Zn2Ag2Sr3P4 [P-3m1, No. 164], point defect Sb_P (3-fold site), 1/12 substitution by vdW-DF2 (remark: doubtful) => density of states within about 0.4 eV of the Fermi level 0.107 states/eV per atom
Y2CS [P63/mmc, No. 194], (11-20) surface plane, thickness t = 7.3 Å by LDA => ionization potential 3.6 eV
SiO2 [P1, No. 1], neutral point defect V_Si (site 3 of 3), 48-atom simulation cell, O-rich chemical potentials by HSE06 (remark: doubtful: two programs disagree under PBEsol) => formation energy 3.8 eV
IrBiP [P21/c], (001) surface, 8.8 Å film by PET-MAD-S 1.6 (machine-learned potential) => surface energy 1.1 J/m²
SnZnCa [P63mc, No. 186], (10-10) surface plane, thickness t = 16.0 Å by HSE06 => density of states within about 0.2 eV of the Fermi level 0.267 states/eV per atom
Ta3WCu4Al4 [Cm], Nb substituting for Ta (next to 7 Al, 5 Cu, 1 Ta and 3 W), 1 in 9 by optPBE-vdW => density of states within about 0.4 eV of the Fermi level 0.428 states/eV per atom
Sn3AlZr5 [P63/mcm, No. 193], point defect Pb_Al, 1/4 substitution by r²SCAN+SOC => density of states within about 0.4 eV of the Fermi level 0.603 states/eV per atom
TeAsCl [P3m1, No. 156], 2D slab, 1-layer by HISS => theoretical smallest direct gap 2.961 eV, hole mass (harmonic mean over directions) 0.802 m_e
Pt2LaCa2 [I4/mmm, No. 139] by PBEsol => volume 25 Å³ per atom
ordered Ga0.8Al0.2As [I-4m2, No. 119], point defect Te_As (site 1 of 3), 1/15 substitution by r2SCAN => substitution energy 1.5 eV
NiVGe [P21/m, No. 11], (010) surface plane, thickness t = 12.1 Å by HSE06 (remark: doubtful: it includes the strain energy of another functional's geometry) => surface energy 2.3 J/m²
NiMgO2 [Pmmm, No. 47] by GW (G₀W₀@r²SCAN) => theoretical widest gap near the Fermi level 4.394 eV, theoretical gap between filled and empty levels 4.394 eV
PNO [Cc, No. 9], point defect As_N, 12.5% As-doped by HSE06 => theoretical widest gap near the Fermi level 4.285 eV, theoretical gap between filled and empty levels 4.285 eV
WZn2MgN4 [I-42m, No. 121], point defect Sb_Mg, 1/5 substitution by PBEsol => net spin moment of the cell 1 μB, largest spin moment on one atom 0.138 μB
GaPdBa [P213, No. 198] by r2SCAN => theoretical band gap 0.0 eV
CaH4SeO6 [C2/c, No. 15], neutral point defect V_H (site 1 of 2), 24-atom supercell, referenced to the pure elements by r2SCAN => formation energy 3.2 eV
ordered SrSi0.25Ge0.75 [Pmm2, No. 25], point defect As_Ge (site 3 of 3), 1/12 substitution by SG4 (remark: doubtful: it includes the strain energy of another functional's geometry) => substitution energy -0.4 eV
ferroelectric TaLiO3, point defect Si_O, 1/24 substitution by HSE06 => lattice constant a 5.216 Å, lattice constant c 13.94 Å, change in volume per atom 4.088 %
ordered Hf1.5Zr0.5Al [P-3m1, No. 164] by r2SCAN => volume 20 Å³ per atom
ordered W0.25Mo0.75SeTe [Pmm2, No. 25], neutral point defect V_Se (next to 3 Mo), 24-atom supercell, referenced to the pure elements by rev-vdW-DF2 (remark: doubtful: it includes the strain energy of another functional's geometry) => formation energy 3.0 eV
NiCoZr2 [P21/m, No. 11], (100) surface plane, thickness t = 9.8 Å by HSE12 (remark: doubtful: it includes the strain energy of another functional's geometry) => surface energy 1.6 J/m²
Pb2SnCd3As3Sb3 [Cm, No. 8] by PBEsol => bulk modulus 43 GPa
ordered Sn0.75Ge0.25O2 [Immm, No. 71], (001) surface plane, thickness t = 10.0 Å by HSE06 => surface energy 1.2 J/m²
CaCu2Bi2O4Se2 [I4/mmm], neutral Se vacancy, 33-atom cell, from the pure elements by r²SCAN+D3(BJ) => formation energy 1.8 eV
MnO [P42/mmc, No. 131] by HSE06 (remark: doubtful) => volume 13 Å³ per atom [experiment: MnO (Fm-3m): volume = 10.97 Å³/atom (diffraction)]
BiY2Te [R-3m, No. 166], point defect S_Te, 1/7 substitution by r2SCAN => lattice constant a 4.397 Å, lattice constant c 21.41 Å, mean distance from the doped site to its 6 nearest neighbours 2.814 Å, change in volume per atom -2.043 %
ordered In0.125Ga0.5Al0.375Sb [Cm, No. 8], point defect As_Sb (site 2 of 8), 1/24 substitution by PBEsol => substitution energy -0.5 eV
MgLiN [F-43m, No. 216], neutral point defect V_N, supercell size: 48 atoms by LDA => theoretical widest gap near the Fermi level 1.751 eV, theoretical gap between filled and empty levels 0.000 eV [experiment: undoped MgLiN (alloy, Fm-3m): band gap = 3.2 eV (photoacoustic spectroscopy)]
Al5CuRh4 [P4/mmm, No. 123], (101) surface plane, thickness t = 11.6 Å by SevenNet-0 (machine-learned potential) => surface energy 2.2 J/m²
Cu4NiCo [P3m1, No. 156], (11-20) surface plane, thickness t = 3.7 Å by PBEsol => surface energy 2.2 J/m²
Cu2Pd5Sb [Fmmm, No. 69], neutral point defect Sb_Pd (site 2 of 3), 32-atom supercell, referenced to the pure elements by r²SCAN+SOC (remark: doubtful: it includes the strain energy of another functional's geometry) => formation energy 0.5 eV
CuRb2Cl2Br2 [Cmce, No. 64], (100) surface plane, thickness t = 8.1 Å by PBEsol => ionization potential 4.8 eV